DFT (r2SCAN) run on hexagonal magnesium cyanamide in P6_3/mmc, no. 194 (remark: without LO-TO splitting) finished: highest zone-center phonon = 2287 cm⁻¹
DFT (r2SCAN) run on monoclinic Sr2Al2O5 in C2/m, no. 12 (remark: without LO-TO splitting) finished: highest zone-center phonon = 755 cm⁻¹
DFT (r2SCAN) run on rhombohedral BTO, -2.4% uniaxial strain along [1-100] (remark: without LO-TO splitting) finished: highest zone-center phonon = 533 cm⁻¹; vs experimental value: unstrained BaTiO3 (R3m): highest zone-centre phonon = 522 cm⁻¹ (single crystal, Raman scattering)
MACE-MPA-0 (machine-learned potential) run on ScNiZn4 in P-6m2 (remark: without LO-TO splitting) finished: highest zone-center phonon = 294 cm⁻¹
hybrid DFT (HSE06) run on tetragonal SrCuSn2Si in I4mm, no. 107, on the lattice of SrPtSn2Si (remark: without LO-TO splitting) finished: highest zone-center phonon = 312 cm⁻¹
DFT (r2SCAN) run on tetragonal HfAu2 in I4/mmm, no. 139, on the lattice of TiAu2 (remark: without LO-TO splitting) finished: highest zone-center phonon = 173 cm⁻¹
HSEsol run on YNiB2 in Amm2, +2.25% uniaxial strain along [100] (remark: without LO-TO splitting) finished: highest zone-center phonon = 1034 cm⁻¹
PET-OMat-S (machine-learned potential) run on rhombohedral KTlI2 in R3m, no. 160, +1.5% uniaxial strain along [11-20] (remark: without LO-TO splitting) finished: highest zone-center phonon = 99 cm⁻¹